Computed values

| Compound | Space group | Case | observed | Functional | Remark | Result |
|---|---|---|---|---|---|---|
| YTaN2O | Pmc21, No. 26 | neutral missing O atom, simulation box of 40 atoms | undoped YTaN2O (alloy, Pnma): band gap 2.1 eV (diffuse reflectance) | DD-RSH-CAM | - | computed widest band gap in the vicinity of the Fermi level 1.779 eV; computed HOMO-LUMO energy gap ΔE_HL 1.740 eV |
| TaRh3 | P63/mmc | (0001) surface, 13.3 Å film | - | r2SCAN | - | mean nearest-neighbor separation 2.642 Å; film thickness t from the outermost nuclear positions 11.06 Å; min. internuclear distance 2.601 Å |
| IrP2 (iridium diphosphide) | P21/c, No. 14 | Sb substitutional on P (site 2 of 2), x_Sb = 3.12% | undoped IrP2 (P21/c): optical gap 1.1 eV (300 K, direct) | HSE06 | - | computed widest band gap in the vicinity of the Fermi level 1.077 eV; computed HOMO-LUMO energy gap ΔE_HL 1.077 eV |
| Sr2Pt2In | C2/c | - | - | HSE06 | - | computed band gap E_g 0.00 eV |
| CoNiSi | Pnma | Mg substituting for Co, 1 in 8 | - | PBEsol | - | DOS within ~0.4 eV of E_F 0.649 states/eV per atom |
| Ga6P4SbAs | C222, No. 21 | neutral As-on-P antisite defect (site 2 of 2), simulation box of 48 atoms | - | HSE06 | - | computed widest band gap in the vicinity of the Fermi level 1.522 eV; computed HOMO-LUMO energy gap ΔE_HL 1.522 eV |
| Mg4La2PtCu | Amm2, No. 38 | Zn substitutional on Cu, on 1 of 4 sublattice sites | - | r2SCAN | - | DOS within ~0.4 eV of E_F 0.567 states/eV per atom |
| LaGe2TaO8 | I-4 | In substituting for Ge (site 1 of 2), 1 in 4 | - | BLYP | doubtful: it includes the strain energy of another functional's geometry | ΔE_sub 0.49 eV |
| In2Al2AsSb3(010) surface | P1, No. 1 | 11.0 Å thick film | - | HSE12s | doubtful: it includes the strain energy of another functional's geometry | surface energy γ 0.52 J m⁻² |
| Cs2PtHgBr6(100) surface | I4/mmm, No. 139 | 3.9 Å thick film | - | PBEsol | - | E_vac − E_VBM 5.40 eV |
| InAl3AsSb3 | Cm | (010) surface, 10.8 Å film | - | optPBE-vdW | - | E_vac − E_VBM 5.04 eV |
| Cu2CoSiO5 | C2/m, No. 12 | - | - | HSE06 | doubtful | maximum local spin moment 2.710 μB |
| MoTe2 | - | Ta substituting for Mo in a sheet, 1 in 12 | - | rev-vdW-DF2 | - | vacuum work function 5.03 eV |
| PtPd6Au2 | C2/m, No. 12 | - | - | MACE-MPA-0 (machine-learned potential) | - | mean atomic volume 16.0 Å3/atom |
| HfNb2CN2 | I4mm | - | - | HISS | - | computed band gap E_g 0.00 eV |
| Ga3Al5N7P | P3m1, No. 156 | Er substitutional on Al (site 2 of 5), on 1 of 15 sublattice sites | - | HISS | - | computed HOMO-LUMO energy gap ΔE_HL 0.000 eV |
| V3Cr5 | P4/mmm | neutral Cr vacancy (next to 9 Cr and 5 V), 32-atom cell | - | r2SCAN | - | DOS within ~0.4 eV of E_F 0.823 states/eV per atom |
| Ca2MgAg4Al3 | P-4m2, No. 115 | Ti substitutional on Ca, x_Ti = 12.5% | - | r2SCAN | - | DOS within ~0.4 eV of E_F 0.436 states/eV per atom |
| YbBi2O4I | P4/mmm, No. 123 | neutral missing Yb atom, simulation box of 32 atoms | - | HISS | - | DOS within ~0.4 eV of E_F 0.463 states/eV per atom |
| Sn2GeSi | P21/m | - | - | PET-OMAD-S (machine-learned potential) | - | mean atomic volume 27.7 Å3/atom |
| Cd3Mg2S4Se | Imm2, No. 44 | - | - | r²SCAN-L | doubtful: it includes the strain energy of another functional's geometry | formation energy per atom -1.02 eV per atom |
| CsOsF6 | R-3m | - | - | HSE06 | - | computed band gap E_g 3.61 eV |
| Pd3SbO8 | R-3m, No. 166 | neutral He at an interstitial site, 24-atom cell, chemical potentials of the pure elements | - | r2SCAN | - | E_form 0.39 eV |
| CoNiGe(10-10) surface | P-62m, No. 189 | 11.4 Å thick film | - | r2SCAN | - | net magnetic moment μ 0.47 μ_B/atom |